DFT results

DFT-r2SCAN predicts that Al2 Cu3 Sr1 (space group Cmmm, orthorhombic) has a volume of 17 Å³ per atom. DFT-r2SCAN gives Ge1 Ru3 Si2 (space group Pmma, orthorhombic) a volume of 13 Å³ per atom. RPBE gives the (010) surface of CoZnB (space group Cmcm) (slab: large) an adsorption energy of C by RPBE of 2.79 eV, an adsorption energy of CH3 by RPBE of 0.66 eV and an adsorption energy of C less that of CH3 by RPBE of 2.13 eV. DFT-r2SCAN gives the (111) surface of Cu2MgSiSe3S (space group Cm) a surface energy of 0.5 J/m². DFT-r2SCAN gives C3 Nb2 Y1 (space group P6_3/mmc, hexagonal) a volume of 13 Å³ per atom. DFT-r2SCAN predicts that anhydrous carnotite (KUVO6) has a formation energy of -2.9 eV per atom. r2SCAN+rVV10 gives As2 Ba2 Se1 Th1 (space group P-3m1, trigonal) a net magnetic moment of 0.0 μB per atom. DFT-r2SCAN predicts that B1 Fe4 Sb2 (space group I4/mcm, tetragonal) has a mean surface energy of the equilibrium shape of 0.46 J/m², a share of the equilibrium shape on its main form of face of 83 %, a flatness of the equilibrium shape of 1, an elongation of the equilibrium shape of 2.69, a sphericity of the equilibrium shape of 0.74 and a formation energy of a 5 nm particle of 0.095 eV per atom. DFT-HSE06 predicts that RbIn3Mo12Se5S7 (space group Pm) has a theoretical least direct gap of 0.08 eV. DFT-r2SCAN gives Ga18 Ta1 Ti6 Zn3 (space group R-3, rhombohedral) a formation energy of -0.3 eV per atom. DFT-r2SCAN gives Ca2 O8 Ru3 (space group R-3m, rhombohedral) a density of 5.18 g/cm³, an energy above competing phases of 44 meV/atom and a cohesive energy of 5.35 eV/atom. DFT-r2SCAN gives Ge3 Mg1 Ni5 (space group P6_3/mcm, hexagonal) a net magnetic moment of 0.0 μB per atom. DFT-r2SCAN gives Hf3 N5 Nb1 Rb1 (space group R3m, rhombohedral) a shear modulus of 107 GPa and a Young's modulus of 268 GPa. DFT-r2SCAN gives Al1 Ge1 Na1 (space group P4/nmm, tetragonal) a density of 3.22 g/cm³, an energy above competing phases of -120 meV/atom, a cohesive energy of 3.11 eV/atom and a states at Fermi level of 0.10 per eV per atom. DFT-r2SCAN predicts that H1 K5 La4 O8 (space group P-1, triclinic) has a shear modulus of 33 GPa and a Young's modulus of 83 GPa. DFT-r2SCAN predicts that Na6 O8 W1 (space group Fd-3m, cubic) has a formation energy of -1.5 eV per atom. DFT-r2SCAN gives Hf2SiN4 (space group Fd-3m) a formation energy of -1.4 eV per atom. DFT-r2SCAN predicts that a (021) slab of Cu4 Li1 Th1 (space group Cmmm, orthorhombic) has a work function of 3.4 eV. DFT-r2SCAN predicts that Ge1 La3 Ni7 (space group Pn-3m, cubic) (remark: the magnetic order is undecided) has a largest atomic moment of 0.63 μB, a magnetisation of 0.05 T and a size of the spin polarisation at Fermi level of 2 %. r2SCANh gives Cu24As7S32I (space group Cm) a formation energy of -0.3 eV per atom. DFT-r2SCAN gives Ba1 O2 Sc1 (space group P4/nmm, tetragonal) (remark: the magnetic order is undecided) a net magnetic moment of 0.2 μB per atom. DFT-r2SCAN predicts that NiAs-type MgTe has a shear modulus of 24 GPa and a Young's modulus of 62 GPa. r2SCAN+U gives YFeO3 (space group P63cm) a volume of 13 Å³ per atom. In the lab, YFeO3 (Pnma) shows a volume of 11.19 Å³/atom (diffraction). r2SCAN+rVV10 gives PtSc6Cl10 (space group P-1) a density of 3.43 g/cm³, an energy above competing phases of 1 meV/atom and a cohesive energy of 4.78 eV/atom. DFT-r2SCAN predicts that the (211) surface of ThRu4Ge2 (space group P42/mnm) (remark: on (211), next to Ru and Th) has a barrier to splitting gaseous N2 in r2SCAN of 0.10 eV, a barrier to splitting adsorbed N2 in r2SCAN of 1.22 eV, a transition-state energy for splitting N2 in r2SCAN of 0.10 eV and an energy of N2's fragments side by side in r2SCAN of -0.71 eV. DFT-r2SCAN predicts that YHf2NbC2N2 (space group R-3m) has a net magnetic moment of 0.0 μB per atom. DFT-r2SCAN predicts that Ni1 Sn1 (space group Cmcm, orthorhombic) has a theoretical band gap of 0.0 eV. r2SCAN+rVV10 gives PbTiO4 (space group P21/c) a bulk modulus of 142 GPa. DFT-HSE06 gives Cd1 O3 Ti1 (space group Pnma, orthorhombic) a theoretical band gap of 3.7 eV. Measurements on it find a band gap of 2.8 eV (powder, diffuse reflectance). G0W0 with spin-orbit coupling gives LuAlO3 (space group Pnma) a theoretical band gap of 8.7 eV. DFT-HSE06 gives CaZr(SO4)F4 (space group I-4) a volume of 13 Å³ per atom. DFT-HSE06 gives Ca4SiTe2 (space group Pnma) a theoretical band gap of 0.7 eV.